DFT results

Tl$_4$AgGaTe$_4$ (space group #23) by DFT-HSE06 -> calculated least direct gap 1.44 eV, calculated band gap with spin-orbit coupling 0.66 eV
Li$_2$BaSnS$_4$ (space group #121) by DFT-HSE06 -> calculated least direct gap 3.58 eV, calculated band gap with spin-orbit coupling 3.58 eV [expt.: band gap = 3.07 eV (tetragonal), band gap = 3.07 eV (powder)]
PbPoO$_3$ (space group #9) by DFT-HSE06 -> calculated least direct gap 3.56 eV
Mg2Hf2Te4IBr3 (space group P-3m1) by DFT-HSE06 -> calculated least direct gap 0.08 eV
ordered Ge$_{0.5}$Si$_{0.5}$O$_2$ (space group #82) by DFT-HSE06 -> calculated least direct gap 6.81 eV, density 2.89 g/cm³, energy above competing phases 15 meV/atom
Sb2Te2Se (space group P-3m1) by DFT-HSE06 -> calculated least direct gap 0.42 eV [expt.: Sb2Te2Se (alloy, R-3m): band gap = 0.42 eV (98 K, FTIR)]
cation-ordered rock salt Li$_3$NbO$_4$ by DFT-HSE06 -> calculated least direct gap 5.50 eV
CuTaO$_3$ (space group #148) by r2SCAN+U -> calculated least direct gap 2.46 eV [expt.: CuTaO3 (R-3c): band gap = 2.23 eV (powder, diffuse reflectance)]
MgNb$_4$Se$_8$ (space group #216) by DFT-HSE06 -> calculated least direct gap 0.74 eV
La3Cu3Bi2Sb2 (space group I213) by DFT-HSE06 -> calculated least direct gap 0.59 eV
BaCaTiO4 (space group P21/c) by DFT-HSE06 -> calculated least direct gap 5.92 eV
CsCu$_2$VTe$_4$ (space group #40) by r2SCAN+rVV10 -> calculated least direct gap 0.88 eV
ordered Mg$_{0.5}$Cd$_{2.5}$As$_2$ (space group #61) by DFT-HSE06 -> calculated least direct gap 0.58 eV
CoSc$_2$Ta$_3$O$_6$F$_{12}$ (space group #147) by DFT-HSE06 -> calculated least direct gap 2.29 eV
Ba$_4$GeSb$_4$ (space group #218) by DFT-HSE06 -> calculated least direct gap 0.93 eV
GeSbS (space group #52) by HSE06+D3 -> calculated least direct gap 2.28 eV, density 4.76 g/cm³, energy above competing phases 45 meV/atom
Ge$_2$As$_2$TeSe$_4$ (space group #164) by HSE06+D3 -> calculated least direct gap 0.53 eV, density 6.15 g/cm³
LiNiO2 (space group I-4m2) by r2SCAN+U -> calculated least direct gap 0.97 eV [expt.: LiNiO2 (R-3m): band gap = 0.4 eV (powder)]
KCu$_2$ScB$_2$S$_6$ (space group #147) by DFT-HSE06 -> calculated least direct gap 2.77 eV
BiBO$_3$ (space group #167) by DFT-HSE06 -> calculated least direct gap 4.50 eV, density 6.83 g/cm³
ordered CdSb$_{0.5}$As$_{0.5}$ (space group #14) by DFT-HSE06 -> calculated least direct gap 0.54 eV
CaSn2O5 (space group Cmcm) by DFT-HSE06 -> calculated least direct gap 3.29 eV, calculated band gap with spin-orbit coupling 3.23 eV
Sr$_2$LaGaV$_2$O$_9$ (space group #5) by r2SCANh -> calculated least direct gap 1.46 eV, density 6.06 g/cm³, energy above competing phases 32 meV/atom
Rb$_2$TiTe$_5$ (space group #140) by DFT-HSE06 -> calculated least direct gap 1.37 eV